DFT results

Formula, Space group, System, Functional, Remark, Result, measured
SrCaNH, Imma, -, PET-OMAD-S (machine-learned potential), -, formation energy -0.78 eV per atom, -
Bi₃ScO₆, #14, -, DFT (LDA), -, directional harmonic mean hole mass ⟨1/m_h*⟩⁻¹ 0.938 mₑ, -
AlZnNi₄Hf₂, #164, "(10-10) surface, 3.5 Å thick", DFT-PBEsol, doubtful, mean density of states in a window of roughly ±0.2 eV centred on E_F 0.894 states/eV per atom, -
inverse Heusler Mn2CoGa, F-43m, "Zn substituting for Mn (next to 4 Co and 4 Mn), 1 in 16", DFT-PBEsol, doubtful, mean density of states in a window of roughly ±0.4 eV centred on E_F 0.609 states/eV per atom; near-E_F spin polarization 47.98 %; total spin magnetic moment of the cell 11.15 Bohr magnetons; maximum site-projected spin moment 2.627 Bohr magnetons, -
Ni2Cu7, P-31m, "(10-10) surface, 7.5 Å film", DFT-PBEsol, -, mean density of states in a window of roughly ±0.2 eV centred on E_F 0.656 states/eV per atom, -
RuZrSb, #216, -, WC, -, mean density of states in a window of roughly ±0.4 eV centred on E_F 1.110 states/eV per atom, -
Cr2Ga2SeS5, Cm, -, PBEsol+DMFT, -, highest long-lived on-site d-electron moment in the paramagnetic (PM) phase 3.163 Bohr magnetons; instantaneous d-shell moment (maximum over sites) 3.369 Bohr magnetons, -
YLa₂Mg, #119, "(100) surface, 9.9 Å thick", r2SCAN+rVV10, doubtful: it includes the strain energy of another functional's geometry, E_surf 0.92 J/m^2, -
Hf₂S, #194, "(11-20) surface, 10.0 Å thick", BEEF-vdW, -, mean density of states in a window of roughly ±0.2 eV centred on E_F 0.549 states/eV per atom, -
TiTa₂O₆, #136, "neutral Ti-site vacancy, periodic cell with 36 atoms", DFT-HSE06, -, mean density of states in a window of roughly ±0.4 eV centred on E_F 0.149 states/eV per atom; near-E_F spin polarization 36.60 %; total spin magnetic moment of the cell 4 Bohr magnetons; maximum site-projected spin moment 0.896 Bohr magnetons, -
PtB, #139, -, DFT-PBEsol, -, formation energy -0.15 eV per atom, -
Ga₃Co₂Mn, #123, "(110) surface, 7.8 Å thick", DFT-HSE06, -, net magnetic moment μ 1.12 μB/atom, -
BiNiAu, #216, -, MVS, -, mean density of states in a window of roughly ±0.4 eV centred on E_F 0.527 states/eV per atom, -
GaAu₂MgBa, #119, "In substituting for Au, 1 in every 10 substituted", optB86b-vdW, -, mean density of states in a window of roughly ±0.4 eV centred on E_F 0.544 states/eV per atom, -
AgC₄NH₃I, #2, "Al substituting for C (site 3 of 4), 1 in every 16 substituted", SCAN+rVV10, -, total spin magnetic moment of the cell 1 Bohr magnetons; maximum site-projected spin moment 0.308 Bohr magnetons, -
Pb₂MgSSe₂, #156, -, DFT-r2SCAN, -, directional harmonic mean hole mass ⟨1/m_h*⟩⁻¹ 0.234 mₑ, -
ZnSnO3, R32, -, DFT (LDA), -, theoretical largest eigenvalue gap in the neighborhood of the Fermi level 1.071 eV; theoretical energy of the lowest unoccupied state relative to the highest occupied state 1.071 eV, "ZnSnO3 (R-3): band gap = 3.7 eV (powder, optical absorption)"
CaSb, #194, "(10-10) surface, 4.1 Å thick", DFT-r2SCAN, -, nearest-neighbor distance averaged over all atoms 3.062 Å; vertical distance between the film's topmost and bottommost nuclei 1.944 Å; smallest interatomic separation 3.062 Å, -
Al₆Fe₅, #71, "(001) surface, 11.8 Å thick", MEAM (force field), -, E_surf 1.64 J/m^2, -
Nb₂TiZrSi₈, #21, -, DFT-r2SCAN, -, average bond length from Zr to its 14 closest atoms 2.906 Å, -
AgPdYMg, #216, "(110) surface, 7.2 Å thick", DFT-HSE06, -, work function Φ 3.41 eV, -
InLi₂NaF₆, #146, "Mg substituting for Li (site 1 of 2), 1 in every 8 substituted", DFT-HSE06, -, theoretical largest eigenvalue gap in the neighborhood of the Fermi level 6.887 eV; theoretical energy of the lowest unoccupied state relative to the highest occupied state 0.000 eV, -
FeAl6, Cmcm, "Pt substituting for Fe, 1 in 4", WC, -, mean density of states in a window of roughly ±0.4 eV centred on E_F 0.370 states/eV per atom, -
Ag₂Zn₂Cd₆Sr, #38, -, MS-B86bl, -, volume 21.9 Å³ per atom, -